DFT results

| compound | symmetry | system | method | relative coherence contribution to the lattice thermal conductivity at 300 K (BTE, machine-learned potential) [%] | fractional four-phonon scattering rate Γ4/Γ_tot of heat-carrying phonons at 300 K from the Boltzmann transport equation (BTE) using an ML interatomic potential [%] | phonon MFP at 50% of cumulative κL at 300 K from the Boltzmann transport equation with an MLIP [nm] | lattice contribution to the a-axis thermal conductivity at 300 K (MLFF + BTE) [W/m·K] | κ_lat along the b axis at 300 K from the phonon Boltzmann equation with a machine-learned potential [W/m·K] | c-axis lattice thermal conductivity at 300 K from the Boltzmann transport equation with a machine-learned potential [W/m·K] | expt. |
|---|---|---|---|---|---|---|---|---|---|---|
| cubic SrGeO3 | #221 | temperature: 300, grain: 20 | Boltzmann equation in PET-MAD, on a structure that the potential relaxed and DFT didn't | 4.81 | 10.9 | 13.3 | 11.21 | 11.21 | 11.21 | - |
| sphalerite-type CdTe | - | temperature: 300 | Boltzmann equation in PET-MAD, on a structure that the potential relaxed and DFT didn't | 2.12 | 37.7 | 174.6 | 5.55 | 5.55 | 5.55 | thermal conductivity = 5.85 W/(m K) (sphalerite, 300 K), thermal conductivity = 6.3 W/(m K) (cubic, 300 K) |
| monoclinic Ba2MnO3 | #15 | temperature: 300 | Boltzmann equation in PET-OMat, on a structure that the potential relaxed and DFT didn't | 30.00 | 9.0 | 16.0 | 1.23 | 1.13 | 1.43 | - |
| monoclinic Sc2Si2O7 | #12 | temperature: 300 | Boltzmann equation in PET-MAD, on a structure that the potential relaxed and DFT didn't | 3.87 | 8.6 | 40.3 | 10.85 | 9.56 | 10.34 | thermal conductivity = 9.3 W/(m K) (polycrystal, 295 K, steady-state thermoreflectance) |